We ran PBEsol on RhCuAl4 in #12 and found that its energy of formation is -0.4 eV/atom.

When orthorhombic beryllium silicon nitride in #33 (-0.8% uniaxial strain parallel to [010]) is calculated with LDA, the computed smallest direct gap is 5.105 eV.

We ran PBEsol on Rb2K2SnBi2 in #166 and found that its energy of formation is -0.2 eV/atom.

We ran r²SCAN on Mg4La4Li3CdIn4 in #215 and found that its energy of formation is -0.4 eV/atom.

When NaCaCoH6 in #216 is calculated with TASK, the mean electron mass is 0.79 m_e.

We ran WC on Pb2ZnS2Se in #36 (under biaxial strain of -1% in the (001) plane) and found that its hole mass (harmonic mean over directions) is 0.727 m_e.

We ran PBEsol on SrHg2InBi in #12 (under biaxial strain of +2% in the (010) plane) (remark: doubtful) and found that its energy relative to the unstrained cell is 2.771 meV/atom.

We ran HSE06 on Mn3Co3Pt2Ni2 in #99 (remark: doubtful: the cell isn't fully relaxed) and found that its computed band gap is 0.0 eV.

We ran DD-PBE0 on K3NaNb4O12 in #229 and found that its computed smallest direct gap is 2.848 eV.

When C4H5N3Te in #2 is calculated with rVV10, the bulk modulus is 15 GPa.

We ran PET-MAD-S 1.6 (machine-learned potential) on Na2Li2CaBi2 in #166 and found that its volume is 27 Å³/atom.

We ran r2SCAN+D3(BJ) on C7H5NO5 in #2 (ε_biax = +1.6% in the (100) plane, all other strains zero) (remark: doubtful) and found that its mean electron mass is 3.76 m_e.

When HZn2PSe5 in #2 is calculated with SevenNet-0 (machine-learned potential) (remark: doubtful: it relaxed to a cell whose proportions differ from the given one's by over 8%), the lowest optical phonon at the zone centre (negative if imaginary) is 26.46 cm⁻¹.

When NiCu in P3m1 is calculated with WC, the density of states within about 0.2 eV of the Fermi level is 1.143 states/eV per atom, the mean Fermi velocity is 2.517 10⁵ m/s, the spin polarisation near the Fermi level is -60.35 % and the largest spin moment on one atom is 0.439 μB.

We ran rev-vdW-DF2 on PbCdSe2 in #59 and found that its bulk modulus is 26 GPa.

When Al2SeS in P2/m is calculated with HLE16, the hole mass (harmonic mean over directions) is 1.237 m_e.

We ran PBEsol on Ti2TaMoC3 in #2 (ε_biax = +1% in the (010) plane, all other strains zero) and found that its density of states within about 0.4 eV of the Fermi level is 0.436 states/eV per atom, its energy relative to the unstrained cell is 3.906 meV/atom and its mean in-plane stress, positive in tension is 5.293 GPa.

We ran SevenNet-l3i5 (machine-learned potential) on Sr2WTiO6 in #12 (-1.6% uniaxial strain parallel to [100]) and found that its energy relative to the unstrained cell is 1.676 meV/atom and its uniaxial stress, positive in tension is -1.970 GPa.

When C12H8AgN5O3 in C2 (at 4.5 GPa) is calculated with r2SCAN+rVV10, the volume is 9 Å³/atom. When C12H8AgN5O3 (C2) at ambient pressure is measured, the volume is 11.46 Å³/atom (293 K, diffraction).

When Zr2Nb3Te4 in #8 is calculated with r²SCAN, the density of states within about 0.2 eV of the Fermi level is 0.426 states/eV per atom.

When silane in #15 is calculated with mBEEF, the onset of strong absorption (10 per μm) is 7.666 eV, the reflectance at 589 nm is 4.512 %, the refractive index at 589 nm is 1.539, the extinction coefficient at 589 nm is 0.000, the refractive index at 193 nm is 1.866 and the extinction coefficient at 193 nm is 0.000.

When Sr2PdGa3 in #187 is calculated with BEEF-vdW, the energy of formation is -0.6 eV/atom.

We ran WC on Ag2C3S3 in #2 (lattice fixed to that of Cu2C3S3) and found that its computed band gap is 0.0 eV.

When TiPtSe2Te2 in P3m1 (+1.5% uniaxial strain along [1-100]) is calculated with rev-vdW-DF2, the computed band gap is 0.0 eV.

We ran PET-OMat-S (machine-learned potential) on Sc6MgZnN2 in #155 (remark: doubtful) and found that its energy of formation is -0.9 eV/atom.

When BaBi2PdO5 in #127 is calculated with WC, the computed band gap is 1.2 eV.

When Zr4IrRhCo2 in #38 is calculated with BEEF-vdW, the density of states within about 0.2 eV of the Fermi level is 0.539 states/eV per atom.

When HfTiW2Si4 in Pmmm is calculated with OFR2, the density of states within about 0.2 eV of the Fermi level is 0.532 states/eV per atom.

We ran LDA on Ag2BrI in #123 and found that its shear modulus (Hill average) is 15.01 GPa, its Young's modulus (Hill average) is 41.54 GPa, its elastic constant C11 is 77.63 GPa, its elastic constant C12 is 55.80 GPa, its elastic constant C13 is 41.75 GPa and its elastic constant C33 is 100.7 GPa.

When CuAuInAlTe4 in I-4 (+0.8% biaxial strain in the (110) plane) is calculated with HSE06, the computed smallest direct gap is 0.724 eV, the energy relative to the unstrained cell is 1.102 meV/atom and the mean in-plane stress, positive in tension is 0.728 GPa.

When WTi2IrO8 in #35 is calculated with BEEF-vdW (remark: doubtful: it includes the strain energy of another functional's geometry), the energy of formation is -2.2 eV/atom.

When Sc2RuAu in #225 is calculated with optB86b-vdW, the density of states within about 0.2 eV of the Fermi level is 0.569 states/eV per atom, the mean Fermi velocity is 5.734 10⁵ m/s, the shear modulus (Hill average) is 34.10 GPa, the Young's modulus (Hill average) is 94.40 GPa, the elastic constant C11 is 158.1 GPa and the elastic constant C12 is 124.6 GPa.